Fe5Co2 (C2/m), +1.5% uniaxial strain along [010]; DFT-PBEsol; cell parameter a 8.810 Å; lattice constant b 2.841 Å; length of lattice vector c 6.241 Å; density ρ 8.532 g cm⁻³; mean nearest-neighbour (NN) spacing 2.423 Å; smallest first-neighbour distance of iron 2.423 Å
Fe2YGe2 (I4/mmm), +2.25% biaxial strain in the (001) plane; DFT-PBEsol; cell parameter a 4.040 Å; density ρ 7.306 g cm⁻³; mean nearest-neighbour (NN) spacing 2.473 Å; smallest first-neighbour distance of iron 2.307 Å; longest Fe–neighbour distance in the first coordination sphere 2.307 Å; vs experiment: unstrained Fe2YGe2 (I4/mmm): a = 3.966, c = 10.43 Å (polycrystal, powder X-ray diffraction)